DFT results

## Cu (space group Fm-3m)
DFT-r2SCAN results
density of states within about 0.2 eV of the Fermi level: 0.285 states/eV per atom
mean Fermi velocity: 11.48 10⁵ m/s

## CrFe2Ni (space group P4mm, tetragonal)
DFT-PBE results
Drude plasma energy (along c): 4.299 eV
resistivity times mean free path, ρλ (mean over directions): 7.545 10⁻¹⁶ Ω m²
resistivity times mean free path, ρλ (in the basal plane): 6.626 10⁻¹⁶ Ω m²
resistivity times mean free path, ρλ (along c): 10.44 10⁻¹⁶ Ω m²

## hexagonal InGaO3 (space group P63/mmc), +1.5% uniaxial strain along [0001], other dimensions held
HSE06@PBE results
calculated band gap: 3.02 eV
observed: unstrained InGaO3 (β-Ga2O3 type, C2/m): band gap 3.3 eV (approximate)

## 4H-CSi, +1.5% equibiaxial strain in (0001)
HSE06@PBE results
calculated band gap: 3.13 eV
observed: unstrained CSi (4H, P63mc): band gap 3.3 eV (indirect)

## CoI2 (space group P-3m1, trigonal), at a pressure of 1 GPa
DFT (LDA) results
net moment: 0.32 μB per atom

## rutile HfO2, [110] axis strained uniaxially by +3%
GLLB-SC results
hole mass (harmonic mean over directions): 2.588 m_e

## ordered Ge0.25Si0.75O2 (space group C2/m, monoclinic), +1% equibiaxial strain in (100)
rigid-ion Morse (force field) results
volume: 8.7 Å³ per atom

## cristobalite-type BO4P (space group I-4, tetragonal)
DFT-r2SCAN results
lattice constant a: 4.354 Å
lattice constant c: 6.661 Å
density: 2.782 g/cm³
mean distance to the nearest neighbour: 1.474 Å
observed: a = 4.33 Å (powder, X-ray diffraction), density 2.802 g/cm³ (high-cristobalite type, X-ray density)

## CsKBrI (space group P4mm), +2% biaxial strain in the (100) plane
DFT-PBEsol results
lattice constant c: 7.618 Å
density: 3.296 g/cm³
mean distance to the nearest neighbour: 3.404 Å
shortest distance from Cs to its first shell of neighbours: 3.552 Å
longest distance from Cs to its first shell of neighbours: 3.825 Å
strain normal to the (100) plane: -1.686 %

## rock salt AgCl, (111) plane strained biaxially by +2.4%, remaining dimensions unchanged
DFT-r2SCAN results
mean electron mass: 0.29 electron masses
observed: unstrained AgCl (Fm-3m): electron mass 0.302 m_e

## N11Si6Y3 (space group P4bm, tetragonal), -1.5% equibiaxial strain in (001)
DFT-r2SCAN results
lattice constant a: 9.749 Å
lattice constant c: 4.873 Å
density: 4.225 g/cm³
mean distance to the nearest neighbour: 1.802 Å
shortest distance from Si to its first shell of neighbours: 1.660 Å
longest distance from Si to its first shell of neighbours: 1.745 Å

## 1T-Se2Sn (space group P-3m1, trigonal), +2% equibiaxial strain in (0001)
DFT (LDA) results
lowest optical phonon at the zone centre (negative if imaginary): 133.7 cm⁻¹